{"formula": "KInTe2", "sg": "I4/mcm", "xc": "DFT-HSE06", "calculated band-gap energy [eV]": 1.81}
{"formula": "In4Sn3O12", "sg": "P-1", "xc": "DD-r²SCANH with spin-orbit coupling", "calculated band-gap energy [eV]": 3.68, "experimental value": "In4Sn3O12 (R-3): optical gap 3.5 eV (rough estimate from transmission spectrum, degenerate n-type sputtered film, optical transmission)"}
{"formula": "SrZn2As2", "sg": "P-3m1", "xc": "DD-RSH-CAM with spin-orbit coupling", "calculated band-gap energy [eV]": 1.20}
{"formula": "Li3LuBr6", "sg": "C2", "xc": "DFT-HSE06", "calculated band-gap energy [eV]": 5.81}
{"formula": "MgHgO2", "sg": "R-3m", "xc": "B3LYP", "calculated band-gap energy [eV]": 3.74}
{"formula": "BaSn(PO4)2", "sg": "C2/m", "xc": "DFT-HSE06", "calculated band-gap energy [eV]": 5.97, "experimental value": "optical gap 3.65 eV (UV absorption edge, UV-Vis absorption)"}
{"formula": "Ag7Cu(P2O7)4", "sg": "C2", "xc": "DFT-r2SCAN", "calculated band-gap energy [eV]": 0.64}
{"formula": "Ca2GdO3", "sg": "P-3m1", "xc": "DFT-HSE06", "calculated band-gap energy [eV]": 0.00}
{"formula": "orthorhombic SiP", "xc": "r²SCAN+rVV10", "calculated band-gap energy [eV]": 1.41, "experimental value": "band gap 1.71 eV"}
{"formula": "Ga2MoO6", "sg": "P42/mnm", "case": "start: r²SCAN", "xc": "GW (G0W0@r²SCAN)", "calculated band-gap energy [eV]": 2.11}
{"formula": "AuIn3O6", "sg": "P-1", "xc": "DFT-HSE06", "calculated band-gap energy [eV]": 2.63}
{"formula": "La12Ni6Ga", "sg": "Im-3", "xc": "DFT-r2SCAN", "calculated band-gap energy [eV]": 0.00}
{"formula": "Ba6PtTi5O18", "sg": "P3m1", "xc": "an optimally tuned hybrid with spin-orbit coupling", "calculated band-gap energy [eV]": 3.67}
{"formula": "VO2", "sg": "C2", "xc": "DFT-HSE06", "calculated band-gap energy [eV]": 1.79, "experimental value": "VO2 (monoclinic M1, P21/c): band gap 0.7 eV (approximate, insulating phase below 68 C)"}
{"formula": "CaMg28Cr2SnO32", "sg": "Fmm2", "xc": "DFT-HSE06", "calculated band-gap energy [eV]": 2.22}
{"formula": "cubic Sc2O3", "case": "no spin", "xc": "DFT-HSE06", "calculated band-gap energy [eV]": 5.72, "experimental value": "Sc2O3 (cubic, Ia-3): band gap 6.0 eV"}
{"formula": "8H-SiC", "xc": "HSEsol", "calculated band-gap energy [eV]": 2.60, "experimental value": "band gap 2.8 eV (8-layer polytype, optical)"}
{"formula": "Ag16Hg8FeSn7Se8S24", "sg": "Cm", "xc": "r²SCAN+rVV10", "calculated band-gap energy [eV]": 0.00}
{"formula": "ZnBeGe2N4", "sg": "I-4", "xc": "an optimally tuned hybrid with spin-orbit coupling", "calculated band-gap energy [eV]": 4.13}
{"formula": "La2CdO4", "sg": "C2/m", "xc": "DFT-HSE06", "calculated band-gap energy [eV]": 3.77}
{"formula": "stannite Cu2HgGeTe4", "sg": "I-42m", "case": "start: HSE06", "xc": "GW (G0W0@HSE06)", "calculated band-gap energy [eV]": 0.32}
{"formula": "Gd2SiI2", "sg": "R-3m", "xc": "DFT-HSE06", "calculated band-gap energy [eV]": 0.51}
{"formula": "KAg2PrI6", "sg": "C2", "xc": "DFT-HSE06", "remark": "4f levels left out", "calculated band-gap energy [eV]": 3.15}
{"formula": "BiInS2", "sg": "Cmcm", "xc": "r²SCAN+rVV10", "calculated band-gap energy [eV]": 0.00}
{"formula": "BeGeN2", "sg": "Pna21", "xc": "DD-RSH-CAM with spin-orbit coupling", "calculated band-gap energy [eV]": 5.64, "experimental value": "BeGeN2 (Pmc21): band gap 4.9 eV (powder, diffuse reflectance)"}
{"formula": "AlSb", "sg": "F-43m", "xc": "DD-r²SCANH with spin-orbit coupling", "calculated band-gap energy [eV]": 1.69, "experimental value": "band gap 1.65 eV (indirect)"}
{"formula": "KLaGeSe4", "sg": "P21", "xc": "DD-r²SCANH with spin-orbit coupling", "calculated band-gap energy [eV]": 3.00}
{"formula": "NaAsF6", "sg": "R-3", "xc": "DFT-HSE06", "calculated band-gap energy [eV]": 8.31}
{"formula": "ErInF6", "sg": "Fm-3m", "xc": "DFT-HSE06", "remark": "4f levels left out", "calculated band-gap energy [eV]": 8.26}
{"formula": "Ca2MgBi2", "sg": "Cmc21", "xc": "HSE06 with spin-orbit coupling", "calculated band-gap energy [eV]": 0.19}
{"formula": "SrGa2Sb2O7", "sg": "R32", "xc": "DFT-HSE06", "calculated band-gap energy [eV]": 4.27}
{"formula": "Ca4Zr4TiGe7O28", "sg": "P1", "xc": "DFT-HSE06", "calculated band-gap energy [eV]": 6.03}